compound & space group & system & measured & theory & remark & net magnetization [μB/atom] \\
\hline
IrPdO4 & Cmmm & +2.25% (001) biaxial strain & - & BLYP & - & 0.0 \\
In2MnZnF6 & Fm-3m & +1% (110) biaxial strain & - & r2SCAN meta-GGA & - & 0.5 \\
RuCuBi2O6 & R3 & - & - & HSE06 hybrid DFT & not the ground state & 0.3 \\
Mg3Mn2HgS6 & P3m1 & - & - & vdW-DF & not the ground state & 0.8 \\
CsNdS2 & P63/mmc & at 3 gigapascals & - & LDA+U & - & 0.8 \\
Ca2MnO3 & Immm & - & - & GGA-PBEsol & - & 0.5 \\
LaMn2Si2 & I4/mmm & - & net moment 0.688 μB/atom (give or take 0.08, the ferromagnetic component of a canted order, at 3 K, by neutron diffraction, on a powder) & HSE06 hybrid DFT & - & 1.6 \\
Sc2Ni2Te & P-6m2 & lattice parameters set to Y2Ni2Te values & - & HSE06 hybrid DFT & - & 0.2 \\